Calculated properties

Crystal, Symmetry, System, Theory, Result, experiment
D019 WIr3, -, -, r²SCAN, lattice constant a 5.510 Å; lattice constant c 4.395 Å; density 21.86 g/cm³; mean distance to the nearest neighbour 2.712 Å, "a = 5.499, c = 4.394 Å (powder, time-of-flight neutron diffraction)"
rhombohedral AlB4N3P2, R3m, -2% biaxial strain in the (0001) plane, r²SCAN, lattice constant a 2.902 Å; lattice constant c 36.27 Å; density 3.281 g/cm³; mean distance to the nearest neighbour 1.704 Å; shortest distance from B to its first shell of neighbours 1.542 Å; longest distance from B to its first shell of neighbours 1.958 Å, -
trigonal TiSn3S6Te2, P3m1, -4.5% uniaxial strain along [11-20], r²SCAN+D3(BJ), lattice constant a 3.688 Å; lattice constant c 24.89 Å; density 4.973 g/cm³; mean distance to the nearest neighbour 2.567 Å; shortest distance from Te to its first shell of neighbours 2.788 Å; longest distance from Te to its first shell of neighbours 2.891 Å, -
tetragonal CaRuO4, I41/a, -, HSE, lattice constant a 5.205 Å; lattice constant c 11.58 Å; density 4.344 g/cm³; mean distance to the nearest neighbour 1.876 Å; shortest distance from O to its first shell of neighbours 1.760 Å; longest distance from O to its first shell of neighbours 1.760 Å, -
monoclinic Ba2LaHfO6, C2/m, -, r²SCAN, lattice constant a 10.65 Å; lattice constant b 6.150 Å; lattice constant c 6.225 Å; density 6.842 g/cm³; mean distance to the nearest neighbour 2.232 Å; β of the conventional cell 125.0 °, -
Ir4PdAuZn6, I4/mmm, -1% uniaxial strain along [001], r²SCAN, lattice constant a 4.325 Å; lattice constant c 17.77 Å; density 14.63 g/cm³; mean distance to the nearest neighbour 2.598 Å; shortest distance from Au to its first shell of neighbours 2.673 Å; longest distance from Au to its first shell of neighbours 3.058 Å, -
monoclinic SnPt3Se8, C2/m, -, r²SCAN+D3(BJ), lattice constant a 23.15 Å; lattice constant b 3.746 Å; lattice constant c 6.482 Å; density 8.208 g/cm³; mean distance to the nearest neighbour 2.531 Å; β of the conventional cell 106.0 °, -
monoclinic La2SbSe, C2/m, -, r²SCAN, lattice constant a 6.356 Å; lattice constant b 6.355 Å; lattice constant c 6.345 Å; density 6.201 g/cm³; mean distance to the nearest neighbour 3.173 Å; mean distance from Se to its 6 nearest neighbours 3.176 Å, -